Zr$_{2}$TiO$_{6}$ (space group No. 60) by r²SCAN => formation enthalpy -3.6 eV per atom
Ti2CdN (space group P63/mmc), spin-orbit: if heavy by phonons alone in r2SCAN, at 300 K => phonon-limited electrical resistivity at 300 K 22.18 uOhm cm, electron mean free path λ at 300 K (r2SCAN, with any SOC correction) 7.4 nm
Cu3PO4 (space group P-3m1) by r2SCAN with independent particles and HSE06's gap, at long wavelengths => zero-frequency birefringence at the independent-particle level 0.012, n(0) (IPA) 2.11
Na$_{3}$BaCa$_{3}$ (space group No. 187) by r²SCAN => formation enthalpy 0.0 eV per atom
Hf$_{3}$O (space group No. 167) by r²SCAN => magnetic moment per atom 0.0 Bohr magnetons per atom
MnSiN$_{2}$ (manganese silicon nitride) (space group No. 29) by Boltzmann equation in r2SCAN => proportion of κ$_{L}$ due to wave-like phonon tunnelling at 300 K (Boltzmann equation, r2SCAN) 0.99 %, r2SCAN Boltzmann-equation mean phonon linewidth relative to frequency at 300 K 0.59 %
Nb$_{2}$ON$_{2}$F (space group No. 69) by r²SCAN => magnetic moment per atom 0.0 Bohr magnetons per atom
CoCrWO$_{6}$ (space group No. 149) by r²SCAN => ρ 7.53 g/cm^3, ΔE vs. competing phases 54 meV per atom, cohesive energy per atom 5.72 eV per atom
half-Heusler HfCoBi (space group No. 216) by r2SCAN+rVV10 => formation enthalpy -0.3 eV per atom
YAu$_{2}$ (space group No. 139) by r²SCAN => formation enthalpy -0.9 eV per atom; vs measured: formation enthalpy -253.8 kJ/mol (high-temperature direct synthesis calorimetry)
MnSiP$_{5}$ (space group No. 8) by r²SCAN => formation enthalpy -0.3 eV per atom
Li2MgSiO4 (space group I-4), (213) surface by r²SCAN (remark: may be polar) => E$_{surf}$ 1.5 J/m2
SrZnBiH (space group No. 156), (11$\bar{2}$0) surface by r²SCAN => ionization potential 4.3 eV
Cu$_{4}$Hg$_{2}$Zn (space group No. 148), (10$\bar{1}$1) surface by r²SCAN (remark: perhaps lowered by a distortion) => E$_{surf}$ 0.9 J/m2
HgGa$_{2}$SiAs$_{4}$ (space group No. 121) by r2SCAN+rVV10 => ΔE vs. competing phases 27 meV per atom
FeV$_{3}$O$_{8}$ (space group No. 1) by r2SCAN+U => lowest optical phonon frequency at Γ 137 cm⁻¹
PbZrO$_{3}$ (lead zirconate) (space group No. 161) by r2SCAN, of the electrons alone, at long wavelengths => RI 2.346, birefringence 0.053; vs measured: PbZrO3 (Pbam): refractive index 2.16 (at 589 nm, least principal value)
BaPb$_{14}$Ti$_{16}$SnO$_{48}$ (space group No. 25) by r²SCAN => bulk modulus B$_{0}$ 72 GPa
Bi$_{2}$TeS$_{2}$ (space group No. 166) by r2SCAN+rVV10 => ρ 7.00 g/cm^3, cohesive energy per atom 3.06 eV per atom
RuRh$_{3}$Be$_{16}$Al$_{4}$ (space group No. 156) by r²SCAN => magnetic moment per atom 0.0 Bohr magnetons per atom
ZrTi$_{3}$O$_{8}$ (space group No. 122), gap: G0W0 by G₀W₀@r2SCAN => calculated G0W0 direct quasiparticle gap 4.16 eV
TiSn$_{4}$S$_{6}$ (space group No. 9) by a fit to the RPA's screening (on r2SCAN's bands) => inverse screening length μ 1.18 Å⁻¹
IrPd$_{2}$Ag (space group No. 123) by r²SCAN (remark: the magnetic order is undecided) => magnetic moment per atom 0.4 Bohr magnetons per atom
LiAlW2Si3N8 (space group Cm) by HSE => calculated bandgap energy 2.2 eV